{"formula": "RbVOCl4", "sg": "C2", "xc": "DFT (r2SCAN)", "volume [Å^3/atom]": 25.6}
{"formula": "BaPdAgCd", "sg": "R3m", "xc": "TPSS", "volume [Å^3/atom]": 26.8}
{"formula": "MoPt3", "sg": "P4/mmm", "xc": "DFT-PBEsol", "volume [Å^3/atom]": 14.9}
{"formula": "CaZr2Ir2", "sg": "I4/mmm", "case": "biaxial ε∥ = +1.5%, (001) plane", "xc": "rev-vdW-DF2", "volume [Å^3/atom]": 22.8}
{"formula": "MgGa2GeN4", "sg": "Pmm2", "xc": "PET-MAD-S 1.6 (machine-learned potential)", "volume [Å^3/atom]": 11.6}
{"formula": "Al2B3N5", "sg": "I-4m2", "case": "biaxial ε∥ = +2%, (100) plane", "xc": "DFT-PBEsol", "volume [Å^3/atom]": 7.8}
{"formula": "HfCu3S4", "sg": "P-43m", "xc": "DFT (r2SCAN)", "volume [Å^3/atom]": 21.2}
{"formula": "IrAlO4", "sg": "I41md", "xc": "DFT (LDA)", "volume [Å^3/atom]": 9.5}
{"formula": "Mg3Hf3Ir3InGa2", "sg": "Imm2", "xc": "DFT-PBEsol", "volume [Å^3/atom]": 16.5}
{"formula": "SiRu2O6", "sg": "P-31m", "xc": "hybrid DFT (HSE06)", "remark": "doubtful", "volume [Å^3/atom]": 9.2}
{"formula": "Ga5N3Sb2", "sg": "R3m", "xc": "DFT (r2SCAN)", "volume [Å^3/atom]": 17.0}
{"formula": "L10 MnPd", "sg": "P4/mmm", "case": "-1.5% uniaxial strain along [110]", "xc": "DFT-PBEsol", "volume [Å^3/atom]": 14.1, "observed": "unstrained MnPd (P4/mmm): volume = 14.84 Å³/atom (diffraction)"}
{"formula": "MoWSe6", "sg": "C2/m", "xc": "hybrid DFT (HSE06)", "volume [Å^3/atom]": 21.5}
{"formula": "Ta2RuCN2", "sg": "Pm", "xc": "DFT-PBEsol", "volume [Å^3/atom]": 11.2}
{"formula": "Hg2Zn2Se3Te", "sg": "Cm", "case": "biaxial ε∥ = -1.2%, (001) plane", "xc": "DFT-PBEsol", "volume [Å^3/atom]": 26.5}
{"formula": "Na4AuIBrCl", "sg": "P2/m", "case": "ε_[001] = -0.8%, uniaxial", "xc": "DFT (LDA)", "volume [Å^3/atom]": 24.6}
{"formula": "NaBi2", "sg": "Fd-3m", "xc": "WC", "volume [Å^3/atom]": 33.7}
{"formula": "CuAl5", "sg": "P-3m1", "xc": "DFT-PBEsol", "volume [Å^3/atom]": 15.2}
{"formula": "LiNbO3-type magnesium metasilicate", "case": "4.5 GPa", "xc": "DFT-PBEsol", "volume [Å^3/atom]": 8.3, "observed": "MgSiO3 (Pbca) at ambient pressure: volume = 10.42 Å³/atom (diffraction)"}
{"formula": "TaCo2Ni", "sg": "P4/mmm", "xc": "DFT-PBEsol", "volume [Å^3/atom]": 11.7}
{"formula": "LaLiSTe", "sg": "R-3m", "case": "biaxial ε∥ = +0.75%, (10-10) plane", "xc": "DFT (r2SCAN)", "volume [Å^3/atom]": 28.1}
{"formula": "Pd2RhAl3", "sg": "P-3m1", "xc": "PET-OMAD-S (machine-learned potential)", "volume [Å^3/atom]": 13.7}
{"formula": "La3AsS2", "sg": "Immm", "xc": "DFT (LDA)", "volume [Å^3/atom]": 25.5}
{"formula": "Si3C", "sg": "C2/m", "case": "-1.5% biaxial strain in the (001) plane", "xc": "DFT (r2SCAN)", "volume [Å^3/atom]": 14.7}